Computed values

tetragonal SnSi4C5 (I-4)
functional: PBE
remark: doubtful: it includes the strain energy of another functional's geometry
energy of formation: 0.0 eV per atom

tetragonal rutile tin(IV) oxide
functional: PBEsol
lattice constant a: 4.769 Å
lattice constant c: 3.212 Å
density: 6.851 g/cm³
mean distance to the nearest neighbour: 2.066 Å
observed: a = 4.738, c = 3.187 Å (tetragonal), density 6.95 g/cm³ (cassiterite, single crystal)

monoclinic Mo2W2Se7Te (Cm), +1.5% biaxial (100) strain at constant perpendicular cell length
functional: rVV10
theoretical smallest direct gap: 0.997 eV

trigonal Mg3SbBi (P3m1), +1.6% (0001) biaxial strain
functional: MACE-MPA-0 (machine-learned potential)
lowest optical phonon at the zone centre (negative if imaginary): 53.96 cm⁻¹

C16 NiZr2
functional: r²SCAN
density of states within about 0.2 eV of the Fermi level: 0.933 states/eV per atom

zinc-blende indium monophosphide, +2% strain along [111], no Poisson relaxation
functional: GW (G0W0 from PBE)
theoretical smallest direct gap: 1.102 eV
observed: unstrained InP (F-43m): band gap 1.3 eV (300 K)

trigonal rubidium gallium vanadium fluoride Rb4GaVF12 (P-3m1), uniaxially strained by -1.5% along [0001]
functional: PBEsol
remark: doubtful
static permittivity: 7

Sn2Sb2Te5 (P-1), P-1 order with 50% unlike pairs
functional: MS2
remark: doubtful: it includes the strain energy of another functional's geometry
energy relative to the Cm order: 0.537 meV/atom

damiaoite (In2Pt), 3 GPa
functional: PBEsol
lattice constant a: 6.319 Å
density: 11.18 g/cm³
mean distance to the nearest neighbour: 2.736 Å
shortest distance from In to its first shell of neighbours: 2.736 Å
longest distance from In to its first shell of neighbours: 2.736 Å
change in volume: -2.523 %
observed: In2Pt (C1 (fluorite or antifluorite type), Fm-3m) at ambient pressure: a = 6.35 Å; In2Pt (damiaoite, Fm-3m) at ambient pressure: density 10.94 g/cm³ (given as specific gravity)

Mn2NiCo (Pmm2)
functional: SCAN
density of states within about 0.2 eV of the Fermi level: 1.092 states/eV per atom
mean Fermi velocity: 2.061 10⁵ m/s
spin polarisation near the Fermi level: 9.57 %
largest spin moment on one atom: 2.979 μB

hexagonal molybdenum rhenium selenide MoReSe4 (P-6m2), fixed MoReS4 cell
functional: LDA
remark: doubtful
density of states within about 0.2 eV of the Fermi level: 0.419 states/eV per atom

tetragonal vanadium aluminum oxide V2AlO4 (I4_1/amd), -1.5% (001) biaxial strain
functional: PBE
remark: doubtful
density of states within about 0.4 eV of the Fermi level: 0.346 states/eV per atom

MnMg (Pm-3m)
functional: PBEsol
remark: not the ground state; without LO-TO splitting
top optical phonon: 287 cm⁻¹

tetragonal ScNbO4 (scandium orthoniobate) (P-4m2)
functional: PBE
remark: without LO-TO splitting
top optical phonon: 636 cm⁻¹

monoclinic gallium aluminum oxide Ga3AlO6 (Cm), uniaxially strained by -1% along [010]
functional: PBEsol
hole mass (harmonic mean over directions): 3.140 m_e
energy relative to the unstrained cell: 0.999 meV/atom
uniaxial stress, positive in tension: -2.915 GPa

trigonal Ga3NAs2 (P3m1)
functional: PBE
bulk modulus: 73 GPa

tetragonal GaSe (gallium monoselenide) (I4/mcm)
functional: PET-OMAD-S (machine-learned potential)
lowest optical phonon at the zone centre (negative if imaginary): -54.83 cm⁻¹

rhombohedral Sc4C2TeSe (R3m)
functional: PBEsol
theoretical smallest direct gap: 0.377 eV

tetragonal calcium hafnium cadmium carbide Ca3Hf3Cd2C2 (P-4m2)
functional: LAK
density of states within about 0.2 eV of the Fermi level: 0.714 states/eV per atom

trigonal cadmium zinc selenide CdZn5Se6 (P3m1), fixed CdZn5S6 cell
functional: PW91
theoretical band gap: 1.4 eV
observed: unstrained CdZn5Se6 (alloy, F-43m): band gap 2.43 eV (295 K, free-exciton photoluminescence)

tetragonal V2Mn2GeSi (P4mm)
functional: SevenNet-l3i5 (machine-learned potential)
remark: not the ground state
energy of formation: -0.3 eV per atom

cubic rubidium triiodoplumbate
functional: MS2
energy of formation: -1.1 eV per atom

ilmenite-type zinc tin trioxide (R-3), +1% (0001) biaxial strain
functional: PET-OMat-S (machine-learned potential)
remark: without LO-TO splitting
top optical phonon: 573 cm⁻¹

ScCu2GaO4 (P-3m1), +3% biaxial strain in the (0001) plane, other dimensions held
functional: r²SCAN
energy relative to the unstrained cell: 19.35 meV/atom
mean in-plane stress, positive in tension: 8.212 GPa

trigonal yttrium lutetium aluminum oxide YLuAl2O6 (P-3m1)
functional: r²SCAN
volume: 12 Å³ per atom

rhombohedral CuCdSSe (R3m)
functional: SevenNet-0 (machine-learned potential)
energy of formation: -0.2 eV per atom

Mn2S2Se, ultrathin sheet, fixed Ti2S2Se cell
functional: PBE
density of states within about 0.2 eV of the Fermi level: 0.474 states/eV per atom
largest spin moment on one atom: 3.753 μB

AlFe2B2 MAB phase
functional: PBE
density of states within about 0.2 eV of the Fermi level: 0.389 states/eV per atom
spin polarisation near the Fermi level: -5.86 %
largest spin moment on one atom: 1.357 μB
observed: ordered moment 1.22 μB (for Fe, 5 K, SQUID saturation magnetization per Fe atom)

FePtNi2 (Pmm2)
functional: PBEsol
density of states within about 0.2 eV of the Fermi level: 0.959 states/eV per atom
mean Fermi velocity: 2.684 10⁵ m/s
spin polarisation near the Fermi level: -59.04 %
largest spin moment on one atom: 2.842 μB

ScTaO4 (P-4m2)
functional: GW (G0W0 from PBE)
theoretical band gap: 4.0 eV

cubic Ni-Al-Sn compound Ni4Al3Sn (Im-3m)
functional: PET-OMat-S (machine-learned potential)
remark: without LO-TO splitting
top optical phonon: 307 cm⁻¹

zinc-blende ZnSe, +1% biaxial (001) strain at constant perpendicular cell length
functional: PBE
energy relative to the unstrained cell: 1.358 meV/atom